orthorhombic SiSe2 (Ibam) by HSE06@PBE -> calculated widest band gap in the vicinity of the Fermi level 2.607 eV, calculated energy separation between the highest filled and lowest empty states 2.607 eV [expt.: SiSe2 (phase not stated): band gap = 2.4 eV]
SnSSe (P3m1, #156), Sn-site In (In_{Sn}) (site 5 of 5), 6.67% In by LDA -> calculated widest band gap in the vicinity of the Fermi level 0.471 eV, calculated energy separation between the highest filled and lowest empty states 0.000 eV [expt.: SnSSe (alloy, P-3m1): band gap = 1.59 eV (nanostructure, diffuse reflectance)]
rutile germanium oxide (P4_2/mnm, #136), neutral O vacancy defect (Vac_{O}), 24-atom cell by PBEsol -> calculated widest band gap in the vicinity of the Fermi level 1.488 eV, calculated energy separation between the highest filled and lowest empty states 1.488 eV [expt.: undoped GeO2 (rutile, P42/mnm): band gap = 4.68 eV]
zinc-blende cadmium(II) selenide (F-43m, #216) by PBE+D3 -> calculated widest band gap in the vicinity of the Fermi level 0.483 eV, calculated energy separation between the highest filled and lowest empty states 0.483 eV [expt.: band gap = 1.7 eV (sphalerite, 300 K, direct)]
InGaAl2O6 (R3) by r²SCAN -> calculated widest band gap in the vicinity of the Fermi level 3.969 eV, calculated energy separation between the highest filled and lowest empty states 3.969 eV
Sc2InAl3N6 (Amm2, #38), neutral N vacancy defect (Vac_{N}) (site 2 of 6), 24-atom cell by revTPSS -> calculated widest band gap in the vicinity of the Fermi level 0.821 eV, calculated energy separation between the highest filled and lowest empty states 0.000 eV
LaN3O6 (R3m, #160), N-site C (C_{N}), 6.67% C by HSE06 -> calculated widest band gap in the vicinity of the Fermi level 3.464 eV, calculated energy separation between the highest filled and lowest empty states 0.229 eV, total magnetic moment per cell 1 Bohr magnetons, largest local magnetic moment (spin contribution) 0.082 Bohr magnetons
MgCd2Zn3O6 (C222, #21), neutral Cd on the Zn site (Cd_{Zn}) (site 2 of 2), 24-atom cell by LDA -> calculated widest band gap in the vicinity of the Fermi level 0.526 eV, calculated energy separation between the highest filled and lowest empty states 0.526 eV